Calculated properties

Within r²SCAN+D4, SbSe2Br7 (space group P-1) is found to have a formation energy of -0.3 eV/atom. Within r²SCAN+U, TiVCl6 (space group R3) is found to have a formation energy of -1.6 eV/atom. Sr2Cu3O4Br2 (space group I4/mmm) was studied in DFT (r2SCAN), where its formation energy equals -1.7 eV/atom. TlCrICl2 (space group P4mm) was studied in DFT (r2SCAN), where its formation energy equals -1.1 eV/atom. Th2Te5Se (space group Pmmn) was studied in DFT (r2SCAN), where its formation energy equals -1.2 eV/atom. Ag2ZnF4 (space group I4/mmm) was studied in r²SCAN+rVV10, where its formation energy equals -1.7 eV/atom. Within DFT (r2SCAN), Sc4Pt7Ga6 (space group R-3m) is found to have a formation energy of -1.0 eV/atom. Within DFT (r2SCAN), BaCrS2 (space group P4/nmm) is found to have a formation energy of -1.7 eV/atom. KBe2ReN4 (space group P3) was studied in r²SCAN+rVV10, where its formation energy equals -0.6 eV/atom. Within DFT (r2SCAN), HgCdSb2 (space group P212121) is found to have a formation energy of 0.0 eV/atom. SnBrF (space group P4/nmm) was studied in r²SCAN+rVV10, where its formation energy equals -1.6 eV/atom. Li3BO3 (space group R3m) was studied in PBE0, where its formation energy equals -2.3 eV/atom. YAsTe (space group P4/nmm) was studied in r²SCAN+rVV10, where its formation energy equals -1.3 eV/atom. MnCuZn (space group Imma) was studied in DFT-PBE, where its formation energy equals 0.0 eV/atom. Within DFT-PBE, Cs2Te (space group P42/mnm) (spin polarisation off) is found to have a formation energy of -0.9 eV/atom. In the lab, Cs2Te (Pnma) shows a formation enthalpy of -363 kJ/mol (at 298.15 K, by solution calorimetry). Within DFT (r2SCAN), Li2SrIr2O7 (space group I4/mmm) is found to have a formation energy of -1.5 eV/atom. Within DFT-PBE, La2MgAs2I2 (space group R-3m) is found to have a formation energy of -1.3 eV/atom. NaV2O4 (space group Pmm2) was studied in r²SCAN+U, where its formation energy equals -2.4 eV/atom. Within r²SCAN+U, Ni3AsO6 (space group P1) is found to have a formation energy of -1.3 eV/atom. AgPbBiTe3 (space group Imm2) was studied in r²SCAN+rVV10, where its formation energy equals -0.3 eV/atom. CsPS3 (space group Cc) was studied in r²SCAN+rVV10, where its formation energy equals -0.8 eV/atom. LiAlSn5 (space group Imm2) was studied in DFT (r2SCAN), where its formation energy equals -0.1 eV/atom. Within DFT-PBE, NaMgSb (space group P4/nmm) is found to have a formation energy of -0.5 eV/atom. Rb2TeI6 (space group I4/m) was studied in r²SCAN+rVV10, where its formation energy equals -0.9 eV/atom. Within r²SCAN+rVV10, Mn2Be4As2Te3 (space group I-4m2) is found to have a formation energy of -0.4 eV/atom. Within DFT (r2SCAN), K2NiAs2 (space group Cmcm) is found to have a formation energy of -0.4 eV/atom. Within DFT (r2SCAN), RbVNiAs2 (space group P4/nmm) is found to have a formation energy of -0.5 eV/atom. Pt2Cd7Zn (space group R-3m) was studied in DFT (r2SCAN), where its formation energy equals -0.3 eV/atom. NaSbSe2 (space group Pc) was studied in r²SCANh, where its formation energy equals -0.8 eV/atom. B7O4 (space group P-3m1) was studied in r²SCAN+rVV10, where its formation energy equals -1.4 eV/atom. Within DFT-PBE, Hf4In3 (space group P6/mmm) is found to have a formation energy of -0.1 eV/atom. Within r²SCAN+rVV10, Si2Te3 (space group C2/m) is found to have a formation energy of -0.1 eV/atom. As measured, Si2Te3 (P-31c) has a formation enthalpy of -18.3 kcal/mol (mass spectrometry of vapour).